| Crystal | Space group | System | experiment | Method | Calculated bandgap [eV] |
|---|---|---|---|---|---|
| KNa₂SbSeS₃ | Cm, monoclinic | - | - | DD-PBE0 | 3.71 |
| cubic MgO₂ | - | -3% biaxial strain in the (001) plane | MgO2 (Pa-3): optical gap 4.41 eV (nanostructure, UV-Vis absorption) | r²SCAN+rVV10 | 4.59 |
| SiC | Cmmm, orthorhombic | +6.75% shear strain between [010] and [100] | unstrained SiC (4H, P63mc): band gap 3.2 eV (300 K) | revTPSS | 0.00 |
| Ba₂CdF₆ | P3̄m1, trigonal | - | - | DFT-r2SCAN | 5.90 |
| Hg₂Mg₃S₂Te₃ | R3m, rhombohedral | - | - | DFT-PBEsol | 0.00 |
| Ag₄InSn | Amm2, orthorhombic | - | - | DFT-HSE06 | 0.00 |
| GaAsSiSe | P3m1 | - | - | r²SCAN+rVV10 | 1.06 |
| Sc4ZrZn | P4/mmm | - | - | r²SCAN+SOC | 0.00 |